Calculated properties

With PBE, we obtain for Hf2Zr2C3N [R-3m] a heat of formation of -1.21 eV/atom. Calculations on alpha-PbO2-type SiO2 with r2SCAN yield a ΘD (elastic) of 1236 K. When SiO2 (amorphous) is measured, the Debye temperature is 494 K (from elastic constants, Spectrosil fused silica, sound velocities). Calculations on Ca2TiSnO6 [P4/mmm, #123] with r2SCAN yield a density of 4.635 g/cc, a nearest-neighbor distance averaged over all atoms of 2.101 angstrom, a lattice parameter a of 3.950 angstrom, a c-axis length of 7.869 angstrom and a ⟨d⟩ from the Ca site to its 12 NNs of 2.790 angstrom. With PBE+U, we obtain for FeNi2As2O8 [Cmce] a theoretical k-mesh bandgap (can be wider than the actual bandgap, values under 0.1 eV given as 0) of 1.91 eV. With PBE, we obtain for Ge4SSeTe2 [C2/m] a heat of formation of -0.12 eV/atom. Calculations on Ga2Sb2SeSTe4 [Imm2, #44] with LAK yield a theoretical band gap Eg of 0.00 eV. With PBEsol, we obtain for Ge3Si3N8 [Cc] (+3% biaxial strain in the (001) plane) an atomic volume of 12.0 Å3/atom. Calculations on grattarolaite (Fe3PO7) (-2.25% biaxial strain in the (0001) plane) with PET-OMat-S (machine-learned potential) (remark: not the ground state) yield an atomic volume of 11.9 Å3/atom. As measured, unstrained Fe3PO7 (R3m) has a volume of 11.54 Å³/atom (diffraction). Calculations on beta-GaS [P6_3/mmc, #194] with PBE+D3 yield a lowest optical phonon frequency at Γ (imaginary shown as negative) of 22.27 cm⁻¹. With PBE+D3(BJ), we obtain for Ta4RuS8 [P-3m1, #164] (+3% biaxial strain in the (0001) plane, other dimensions held) an electronic DOS in a window of about ±0.4 eV centered on the Fermi energy of 0.477 states/eV per atom, an energy difference ΔE with respect to the unstrained lattice of 26.45 meV atom⁻¹ and a mean in-plane normal stress in the tension-positive convention of 7.946 GPa. Calculations on Ga2PAs [P-4m2, #115] with PBE yield a lattice parameter a of 3.978 angstrom, a c-axis length of 11.24 angstrom, a density of 4.580 g/cc, a nearest-neighbor distance averaged over all atoms of 2.428 angstrom, a minimum first-shell coordination distance d_min of As of 2.466 angstrom and a longest As–neighbour distance in the first coordination sphere of 2.467 angstrom. With PBE, we obtain for Si5GeN8 [Pm] (+2% biaxial strain in the (001) plane) a lattice parameter a of 7.871 angstrom, a cell length b of 3.014 angstrom, a c-axis length of 7.697 angstrom, a density of 3.436 g/cc, a nearest-neighbor distance averaged over all atoms of 1.757 angstrom and a minimum first-shell coordination distance d_min of Si of 1.726 angstrom. Calculations on RhPtCu6 [P-6m2, #187] (+2% biaxial strain in the (10-10) plane, other dimensions held) with PBEsol yield an electronic DOS in a window of about ±0.2 eV centered on the Fermi energy of 0.588 states/eV per atom. With r2SCAN, we obtain for InAlSb2 [P3m1, #156] (+0.75% uniaxial strain along [11-20]) an energy difference ΔE with respect to the unstrained lattice of 0.409 meV atom⁻¹ and a uniaxial tensile stress (negative in compression) of 0.535 GPa. With RPBE, we obtain for TaMoCo6 [P4/mmm, #123] a theoretical band gap Eg of 0.00 eV. Calculations on CdSnO2 [P4/nmm, #129] (at 1 GPa) with HSEsol yield a theoretical band gap Eg of 1.65 eV. Calculations on MgPb3S2Se2 [Cm, #8] with PET-OMAD-S (machine-learned potential) yield a Hill-averaged shear modulus GH of 25.88 GPa and an aggregate Young's modulus Y (VRH) of 66.53 GPa. With SevenNet-l3i5 (machine-learned potential), we obtain for CoMo3 [Immm, #71] (remark: not the ground state) a heat of formation of 0.12 eV/atom. Calculations on AlCl3 [C2/m] with LDA yield a theoretical band gap Eg of 4.88 eV. Calculations on CuSbF2Cl2 [Pmn2_1, #31] with PBEsol+D3(BJ) (remark: doubtful) yield a directionally averaged hole effective mass (harmonic mean) of 3.326 mₑ. With PET-MAD-S 1.6 (machine-learned potential), we obtain for BaCaGa2Bi2 [P2/m, #10] (remark: without LO-TO splitting) an ω_max(Γ) of 236 cm⁻¹. With PBEsol, we obtain for RuIn3 [P4_2/mnm, #136] (+3% uniaxial strain along [001], other dimensions held) (remark: doubtful: the gap is so narrow that the bands may be inverted) an electron effective mass of 0.64 mₑ. Calculations on PbTiO3 [Amm2, #38] with mBJ yield a theoretical smallest valence-to-conduction band gap at the same k-point of 3.205 eV. Calculations on ZrTiS4 [P-3m1] (+5.4% shear strain between [0001] and [1-100]) with optB88-vdW (remark: without LO-TO splitting) yield an ω_max(Γ) of 360 cm⁻¹.